Task: estimate the HSE06@PBE result for a two-dimensional structure of ZnSn₃O₄ (remark: doubtful).
Answer: EA 2.55 eV

Q: What does PBEsol+U give for SnTiBa₂O₆ [No. 38] (+2.4% uniaxial strain along [001], other dimensions held) (remark: doubtful)?
A: The orientationally averaged effective hole mass (harmonic average) is 1.108 m₀.

Q: What does SevenNet-0 (machine-learned potential) give for NbHfO₄ [No. 141]?
A: The V/N is 10.8 Å³/atom.

Q: What does PBE give for TiHfLaLiO₆ [No. 216]?
A: The calculated minimum direct energy gap is 2.410 eV.

Q: What does PBE give for Al₂GaYN₄ [No. 156]?
A: The V/N is 12.7 Å³/atom.

Task: estimate the PBE result for Sr2TiHfO6 [I4/m].
Answer: theoretical density 6.331 g/cm³, avg. NN distance rNN 2.121 Å, a 5.668 Å, unit-cell edge length c 8.125 Å and average Hf-site bond length (6 nearest neighbors) 2.082 Å

Q: What does PBE give for SrCaNF [No. 160]?
A: The calculated minimum direct energy gap is 1.969 eV.

Task: estimate the PBE result for ordered GaP₀.₈₇₅Sb₀.₁₂₅ [No. 8].
Answer: V/N 21.9 Å³/atom

Q: What does SevenNet-l3i5 (machine-learned potential) give for TiNb₂Ta₂N₅ [No. 12]?
A: The G_VRH is 68.77 GPa, the Young's modulus E in the Hill approximation is 190.2 GPa, the ν_VRH is 0.383, the aggregate compressional wave velocity VP is 5.929 km/s, the transverse elastic wave velocity in the polycrystal is 2.579 km/s and the Debye temperature from elastic constants is 393.7 K.

Q: What does PBE give for Ge3Si [R3m]?
A: The a is 4.013 Å, the unit-cell edge length c is 19.66 Å, the theoretical density is 4.470 g/cm³ and the avg. NN distance rNN is 2.440 Å.

Q: What does PBEsol give for ZnS [No. 194]?
A: The theoretical density is 5.047 g/cm³, the avg. NN distance rNN is 2.521 Å, the a is 3.567 Å, the unit-cell edge length c is 5.819 Å and the minimum pair distance r_min around Zn sites is 2.521 Å.
When ZnS (α, hexagonal, P63mc) is measured, the density is 3.98 g/cm³.

Q: What does LDA (VWN) give for Pt₂Os [No. 71]?
A: The near-Fermi-level density of states (DOS, window half-width ≈ 0.2 eV) is 1.361 states/eV per atom and the mean magnitude of the group velocity on the Fermi surface is 3.479 10⁵ m/s.

Q: What does PET-OMat-S (machine-learned potential) give for cubic SrF2 [Fm-3m] (+1% biaxial strain in the (110) plane)?
A: The ΔE vs. the undeformed cell is 1.197 meV atom⁻¹ and the mean in-plane normal stress in the tension-positive convention is 1.124 GPa.

Q: What does PET-MAD-S 1.6 (machine-learned potential) give for LiCaInF6 [P-31c]?
A: The bulk modulus B0 is 62 GPa.

Q: What does PBEsol give for Cd3ZnS4 [Pm] (-0.5% biaxial strain in the (001) plane)?
A: The longest Cd bond length in the first coordination shell is 2.538 Å and the ε⊥ (normal to the (001) plane) is 0.424 %.

Q: What does LDA give for 15R-SiC [R3m]?
A: The E_f is -0.28 eV/atom.
Measurements on SiC (R3m) find a formation enthalpy of -65.6 kJ/mol (15R, 298 K).

Q: What does PBE+D3(BJ) give for ordered AlTe₀.₅Se₀.₅ [No. 160]?
A: The lowest optical-branch frequency at the BZ center (negative for an imaginary mode) is 54.42 cm⁻¹.

Q: What does TPSS give for CsCl-type RuSc (at 12 GPa)?
A: The near-Fermi-level density of states (DOS, window half-width ≈ 0.2 eV) is 0.759 states/eV per atom and the mean magnitude of the group velocity on the Fermi surface is 5.983 10⁵ m/s.

Q: What does PBE give for Li2In3Sn2Pb [Pmmm] (-0.75% biaxial strain in the (001) plane) (remark: doubtful)?
A: The ΔE vs. the undeformed cell is 0.356 meV atom⁻¹.

Q: What does PBEsol give for wurtzite GaP [P63mc]?
A: The V/N is 20.1 Å³/atom.
As measured, GaP (F-43m) has a volume of 20.24 Å³/atom (diffraction).

Task: estimate the WC result for LaRu2P2 [I4/mmm].
Answer: near-Fermi-level density of states (DOS, window half-width ≈ 0.2 eV) 0.495 states/eV per atom

Q: What does SCAN give for Ge₂N₂O [No. 36] (at 4 GPa)?
A: The calculated minimum direct energy gap is 3.595 eV.

Task: estimate the MS2 result for FeZr₆Te₂ [No. 189].
Answer: calculated band-gap energy 0.00 eV

Task: estimate the HSE06 result for CrSc₂N₂O₂ [No. 187].
Answer: largest single-site spin moment (m_max) 2.138 μ_B

Task: estimate the PET-OMAD-S+D3(BJ) (machine-learned potential) result for TiSn₃S₄Se₄ [No. 164].
Answer: bulk modulus B0 44 GPa

Q: What does LDA give for ZrSi₇C₈ [No. 156]?
A: The E_f is -0.16 eV/atom.

Q: What does LDA give for Al2InN3 [P-3m1] (remark: doubtful: it includes the strain energy of another functional's geometry)?
A: The E_f is -0.97 eV/atom.

Q: What does TASK give for vacancy-ordered double perovskite TiCs₂Cl₆?
A: The effective mass of electrons is 3.75 m₀.

Task: estimate the PBE result for ordered Mg₀.₅Zn₀.₅O [No. 115] (+0.75% biaxial strain in the (001) plane).
Answer: lowest optical-branch frequency at the BZ center (negative for an imaginary mode) 185.1 cm⁻¹ and average high-frequency dielectric constant 3.780

Task: estimate the MACE-MPA-0 (machine-learned potential) result for TaAsO [P21/c].
Answer: lowest optical-branch frequency at the BZ center (negative for an imaginary mode) 15.14 cm⁻¹

Q: What does AM05 give for MgSnN2 [R3m] (on the lattice of MgGeN2) (remark: without LO-TO splitting)?
A: The top zone-centre optical mode is 759 cm⁻¹.

Q: What does PBE give for Al₆TaTi [No. 123] (+1% biaxial strain in the (001) plane)?
A: The V/N is 16.2 Å³/atom.